Simulation summary

| Crystal | Symmetry | Case | expt. | Method | Remark | Result |
|---|---|---|---|---|---|---|
| WSI4 | P-1 | - | - | MS0 | - | absorption edge at α = 10 μm⁻¹ 0.972 eV; optical reflectivity at a wavelength of 589 nm 31.47 %; real part of the complex refractive index at 589 nm 2.923; extinction coefficient κ (λ = 589 nm) 1.293; real part of the complex refractive index at 193 nm 1.564; extinction coefficient κ (λ = 193 nm) 0.983 |
| tetragonal FeAu₅Ag₂ | I4/mmm | - | - | GGA-PBEsol | - | lowest zone-center optical phonon frequency (negative if imaginary) 59.43 cm⁻¹ |
| hexagonal Zr₄GaSiC₂ | P6̄m2 | +1.2% equibiaxial strain in (101̄0) | - | BEEF-vdW | - | near-Fermi-level density of states (DOS, window half-width ≈ 0.2 eV) 0.367 states/eV per atom |
| NaCl-type USb | - | - | volume = 29.85 Å³/atom (diffraction) | HSE06 hybrid DFT | - | volume 32.5 Å³/atom |
| GaBiTe2 | P-1 | - | - | HSE06 hybrid DFT | - | calculated E_gap 0.00 eV |
| hexagonal YHCl₂ | P6₃/mmc | under uniaxial strain of +0.5% in the [11̄00] direction | - | HSE06+D3(BJ) | - | calculated smallest direct gap 5.320 eV; hole eff. mass (directional harmonic avg.) 1.455 m_0; strain-induced change in total energy 0.166 meV/atom; uniaxial normal stress (compression negative) 0.561 GPa |
| cubic MnCo₂ | Fd3̄m | - | - | TM | - | magnetic moment per atom 2.31 μB/atom |
| tetragonal Sc₂Ni₁₁AuIn₂ | I4/mmm | - | - | PET-OMat-S (machine-learned potential) | - | C44 91.53 GPa; Hill-averaged Poisson ratio 0.321; polycrystalline longitudinal elastic wave velocity v_l 5.034 km/s; polycrystalline transverse sound velocity 2.587 km/s; Debye temperature (elastic) 364.0 K |
| tetragonal TiNbCu₄Al₂ | P4/mmm | +2% equibiaxial strain in (001) | - | GGA-PBEsol | doubtful | magnetic moment per atom 0.09 μB/atom |
| pyrochlore Ca₂Ta₂O₇ | - | under uniaxial strain of +1.6% in the [111] direction | - | vdW-DF | - | calculated E_gap 2.35 eV |
| Ru2FeAl | Fm-3m | spins tetrahedral | - | DFT-LDA | doubtful | energy relative to the FM-initialized state 75.25 meV per Fe atom |
| orthorhombic Ta₂TiMoSi₄ | Pmm2 | under uniaxial strain of -1% in the [010] direction | - | SevenNet-l3i5 (machine-learned potential) | - | strain-induced change in total energy 0.689 meV/atom; uniaxial normal stress (compression negative) -1.387 GPa |